3C-Ag, at a pressure of 20 GPa by SCC-DFTB (tight binding) -> volume 16.6 Å³ per atom; vs observed: Ag (Fm-3m) at ambient pressure: volume = 17.06 Å³/atom (diffraction)
OsSe$_{2}$ (Pa$\bar{3}$, cubic) by GGA-PBE -> volume 18.0 Å³ per atom; vs observed: volume = 17.52 Å³/atom (diffraction)
theta-TaN, at a pressure of 3 GPa by PET-MAD-S 1.6 (machine-learned potential) -> volume 10.6 Å³ per atom; vs observed: TaN (P-6m2) at ambient pressure: volume = 10.78 Å³/atom (diffraction)
full-Heusler LuNi$_{2}$Sn by vdW-DF-cx -> volume 15.9 Å³ per atom; vs observed: volume = 15.97 Å³/atom (diffraction)
InAl2NAs2 (I-4m2) by r²SCAN -> volume 19.1 Å³ per atom
NaNbS$_{2}$ (P6$_{3}$/mmc, hexagonal) by PET-OMat-S+D3(BJ) (machine-learned potential) -> volume 17.4 Å³ per atom; vs observed: volume = 17.81 Å³/atom (diffraction)
Zr$_{2}$Ni (I4/mcm, tetragonal), at a pressure of 1.5 GPa by EAM (force field) -> volume 17.6 Å³ per atom; vs observed: Zr2Ni (I4/mcm) at ambient pressure: volume = 18.47 Å³/atom (diffraction)
fcc Rh by r²SCAN -> volume 13.8 Å³ per atom; vs observed: volume = 13.75 Å³/atom (diffraction)